Computed values

At the GAM level, C12H16Cl2AuN4O2 in P-1 (+0.8% biaxial strain in the (001) plane) shows a calculated band gap of 0.00 eV.
According to hybrid DFT (HSE06), YTeSe2O in P4/nmm has a calculated band gap of 0.00 eV.
According to hybrid DFT (HSE06), Pd3Si in Pm-3m has a calculated band gap of 0.00 eV.
According to r2SCAN+SOC, Mg4LaAl3 in P4/mmm has a calculated band gap of 0.00 eV.
At the DFT (r2SCAN) level, HfTi2W2N5 in R3m shows a calculated band gap of 0.00 eV.
At the r2SCAN+D3(BJ) level, Lu3CuO6 in P-1 (+3% uniaxial strain along [010]) shows a calculated band gap of 0.69 eV.
According to MS-B86bl, ScSiIO6 in P312 has a calculated band gap of 1.50 eV.
At the DFT (PBEsol) level, ordered In0.25Al0.75Sb0.5As0.5 in R3m (-1.5% biaxial strain in the (0001) plane) shows a calculated band gap of 0.00 eV.
According to GW (G₀W₀@PBE), MgPbSSe in P-6m2 has a calculated band gap of 1.01 eV.
At the N12-SX level, Li4Ba2SrCaP4 in C2/m shows a calculated band gap of 1.52 eV.
At the MS-B86bl level, MnZn2InN in P4/mmm (on the lattice of MnCo2InN) shows a calculated band gap of 0.00 eV.
At the DFT (LDA) level, lithium aluminum selenide in Aem2 shows a calculated band gap of 1.65 eV. Measurements on LiAlSe2 (Pna21) find a band gap of 3.6 eV (powder, optical band gap).
At the GW (G₀W₀@PBE) level, ordered Cs0.5K0.5TiO6I in C2 (+2.4% biaxial strain in the (001) plane, other dimensions held) shows a calculated band gap of 4.16 eV.
According to DFT (r2SCAN), KBiSSe in P2/m has a calculated band gap of 1.59 eV.
According to hybrid DFT (HSE06), Y4PdGa3 in Imm2 has a calculated band gap of 0.00 eV.
At the DFT (LDA) level, Ag2S3 in Fdd2 (remark: doubtful: it relaxed to a cell whose proportions differ from the given one's by over 8%) shows a calculated band gap of 0.30 eV.
At the PBEsol+SOC level, HfFe4Pd in F-43m shows a calculated band gap of 0.00 eV.
According to HSE12, NbMoWReSe8 in Pmm2 (+0.75% biaxial strain in the (010) plane) has a calculated band gap of 0.00 eV.
At the hybrid DFT (HSE06) level, ruthenium tetraphosphide in C2221 shows a calculated band gap of 1.53 eV. When RuP4 (r, CdP4 type, P21/c) is measured, the band gap is 0.38 eV (powder, 300 to 500 K, thermal gap, twice the resistivity activation energy, resistivity vs temperature).
At the DFT (r2SCAN) level, TiSn3S6Se2 in C2 shows a calculated band gap of 0.50 eV.
According to DFT (PBEsol), ordered In0.5Ga1.5Sb1.5As3.5 in R3m (on the lattice of InGa3Al3As7) has a calculated band gap of 0.00 eV.
At the DFT (r2SCAN) level, Nb2V2B3 in C2/m shows a calculated band gap of 0.00 eV.
At the DFT (r2SCAN) level, In5AlP5Sb in P3m1 (+2% uniaxial strain along [1-100], other dimensions held) shows a calculated band gap of 0.00 eV.
At the DFT (LDA) level, MnFe2Ni8 in C2/m (+3.6% uniaxial strain along [100]) shows a calculated band gap of 0.00 eV.